First-principles data

Formula; Symmetry; Case; experiment; Functional; Remark; Result
Rh2NiAl; Fm-3m, #225; -; -; r2SCAN; -; "electronic density of states near the Fermi level (within about 0.2 eV) 0.803 states/eV per atom; mean Fermi velocity ⟨vF⟩ 2.388 10⁵ m/s; degree of spin polarisation around EF -80.64 %; largest local magnetic moment (spin contribution) 1.097 μ_B"
Li2PdBr6; P-31m, #162; nanosheet, 4-layer-thick film; -; HSEsol; -; calculated Eg (direct) 2.194 eV
CaMgF4; C2/c, #15; neutral Ca vacancy defect, 24-atom simulation cell; -; PBEsol; -; "total spin moment ms of the cell 2 μ_B; largest local magnetic moment (spin contribution) 0.472 μ_B"
BeCdSn2As4; I-4; -; -; PET-OMat-S+D3(BJ) (machine-learned potential); -; lowest zone-center optical phonon frequency (negative if imaginary) 50.95 cm-1
KBa3Nb4O12; P4/mmm, #123; neutral Nb vacancy defect, 40-atom simulation cell; -; vdW-DF-cx; -; electronic density of states near the Fermi level (within about 0.4 eV) 0.103 states/eV per atom
triclinic RhBi2; -; -; RhBi2 (P21/c): volume = 24.14 Å³/atom (diffraction); r2SCAN; -; cell volume per atom 26.3 Å^3/atom
Bi2Pt2O7 pyrochlore; -; Cd substitutional on Bi, sublattice concentration 1/8; -; MACE-MPA-0+D3(BJ) (machine-learned potential); -; substitutional energy 0.24 eV
TiPdTe4; P-3m1; Pt substituting for Pd, 1 in 4; -; mBEEF; doubtful: it includes the strain energy of another functional's geometry; substitutional energy -0.35 eV
CaMg2Cu2 (010); C2/m, #12; slab thickness = 8.1 Å; -; r2SCAN; -; E_surf 0.94 J/m²
Cu2In2TeSeS2; P1, #1; -; -; PBEsol; -; "density ρ 5.524 g/cc; mean nearest-neighbour distance 2.381 Å; unit-cell parameter a 7.005 Å; lattice constant b 7.015 Å; lattice constant c 8.127 Å; average distance between Se and its 4 nearest neighbours 2.539 Å"
baddeleyite (ZrO2); -; In substitutional on Zr, sublattice concentration 1/16; -; r2SCAN; -; substitutional energy 8.22 eV
Y5Ge3; P63/mcm; -; -; LDA; -; electronic density of states near the Fermi level (within about 0.4 eV) 0.671 states/eV per atom